PtS₂ [No. 164]
functional: optB86b-vdW
lowest q = 0 optical phonon frequency ν_opt (minus sign if imaginary): 290.3 cm⁻¹

rhombohedral CuScO₂, [11-20]–[1-100] shear strain: +2.25%
functional: HSE06+D3(BJ)-ATM
calculated lowest direct band-gap energy E_dir: 3.637 eV
lab value: unstrained CuScO2 (3-layer polytype, R-3m): optical gap = 3.88 eV (powder, UV-vis absorption spectra)